First-principles data

TaNbNi (space group P4/nmm, tetragonal) was studied in r2SCAN, where its cell volume per atom equals 15.5 A^3/atom.

CoPd2PtTe6 (space group R-3, rhombohedral) was studied in HISS, where its cell volume per atom equals 22.8 A^3/atom.

Within r2SCAN, Mg4TiAg5 (space group P4/mmm, tetragonal) is found to have a cell volume per atom of 17.8 A^3/atom.

Within rVV10, COSe (space group R3m, rhombohedral) is found to have a cell volume per atom of 22.3 A^3/atom.

Within r2SCAN, VMoPd8 (space group P4/m, tetragonal) is found to have a cell volume per atom of 14.6 A^3/atom.

Within r2SCAN, Hg3BeTe4 (space group R3m, rhombohedral) is found to have a cell volume per atom of 32.3 A^3/atom.

Within PBEsol, RuNi2AgCu4 (space group R-3m, rhombohedral) is found to have a cell volume per atom of 12.1 A^3/atom.

Within PBEsol, Pb2Sb2Te3S2 (space group Cm, monoclinic) is found to have a cell volume per atom of 31.2 A^3/atom.

AgAuS2 (space group C2/m, monoclinic) (+1.5% biaxial strain in the (010) plane) was studied in rev-vdW-DF2, where its cell volume per atom equals 20.8 A^3/atom.

arsenopyrite-type RhSb2 (-1.2% uniaxial strain along [100]) was studied in r2SCAN, where its cell volume per atom equals 22.0 A^3/atom. Experiment gives unstrained RhSb2 (P21/c) a volume of 21.58 Å³/atom (diffraction).

ScFe2Ga4 (space group I4/mmm, tetragonal) was studied in PBEsol, where its cell volume per atom equals 14.1 A^3/atom.

Within HSE06, ordered Zn0.75Hg0.25S0.75Te0.125Se0.125 (space group Imm2, orthorhombic) is found to have a cell volume per atom of 22.8 A^3/atom.

Within HSE06, ordered Sr2InZn3Sn1.5Ge2.5 (space group Fmm2, orthorhombic) is found to have a cell volume per atom of 23.5 A^3/atom.

Within r2SCAN, Ru3Ir2Co7 (space group P3m1, trigonal) is found to have a cell volume per atom of 12.3 A^3/atom.

Within PET-OMat-S (machine-learned potential), VPd3 (space group Fmmm, orthorhombic) (+1% biaxial strain in the (001) plane) is found to have a cell volume per atom of 14.7 A^3/atom. When unstrained VPd3 (I4/mmm) is measured, the volume is 14.34 Å³/atom (diffraction).

Ni3AuO (space group Pm-3m, cubic) was studied in WC, where its cell volume per atom equals 11.1 A^3/atom.

Within PET-OMat-S (machine-learned potential), TaMoCo5Ni (space group P4/mmm, tetragonal) is found to have a cell volume per atom of 11.8 A^3/atom.

ordered CdS0.5Se0.25Te0.25 (space group P3m1, trigonal) (-2% uniaxial strain along [0001]) was studied in MACE-MPA-0 (machine-learned potential), where its cell volume per atom equals 29.6 A^3/atom.

Within SevenNet-0 (machine-learned potential), Ni5Co2Sn (space group I4/mmm) is found to have a cell volume per atom of 12.0 A^3/atom.

RuCu4Au4 (space group I4/mmm, tetragonal) was studied in r2SCAN, where its cell volume per atom equals 14.7 A^3/atom.

Within MACE-MPA-0 (machine-learned potential), Cu2Ag7 (space group P-31m, trigonal) (at 12 GPa) is found to have a cell volume per atom of 15.2 A^3/atom.

Within PET-OMat-S (machine-learned potential), CaCo3CuB (space group P6/mmm, hexagonal) (+1.5% biaxial strain in the (0001) plane) is found to have a cell volume per atom of 12.9 A^3/atom.

Within SOGGA, FeIr6Cu (space group P4/mmm, tetragonal) (-2.4% uniaxial strain along [110]) (remark: doubtful) is found to have a cell volume per atom of 13.1 A^3/atom.

Fe3CoPtNi5 (space group Pm, monoclinic) was studied in EAM (force field), where its cell volume per atom equals 11.3 A^3/atom.